First-principles data

With evGW0 from r2SCAN, we obtain for MgCN2 (I-42d) an E_g^dir (evGW₀) of 6.00 eV.
With evGW0 from r2SCAN, we obtain for LiBiS2 (P-3m1) an E_g^dir (evGW₀) of 2.18 eV.
With evGW0 from r2SCAN, we obtain for NbNaOCl4 (C2) an E_g^dir (evGW₀) of 5.19 eV.
With evGW0 from PBE, we obtain for BeSi2CN2 (Cm) an E_g^dir (evGW₀) of 3.72 eV.
Calculations on BN (P-6m2) with evGW0 from PBE yield an E_g^dir (evGW₀) of 6.64 eV. Experiment gives BN (hexagonal layered, P63/mmc) a smallest direct gap of 6.36 eV (film, 300 K, photocurrent excitation spectroscopy).
With evGW0 from r2SCAN, we obtain for CsHfO5H5 (Cm) an E_g^dir (evGW₀) of 7.98 eV.
Calculations on RbN3 (Cmcm) with evGW0 from PBE yield an E_g^dir (evGW₀) of 7.94 eV.
Calculations on perovskite SnBaO3 with evGW0 from r2SCAN yield an E_g^dir (evGW₀) of 3.64 eV. Measurements on it find a smallest direct gap of 3.57 eV (cubic perovskite, single crystal, 300 K, STEM-EELS).
With evGW0 from r2SCAN, we obtain for PdNa2O3 (C2/m) an E_g^dir (evGW₀) of 3.21 eV.
With evGW0 from PBE, we obtain for Hg2SO4 (Pmma) an E_g^dir (evGW₀) of 4.66 eV.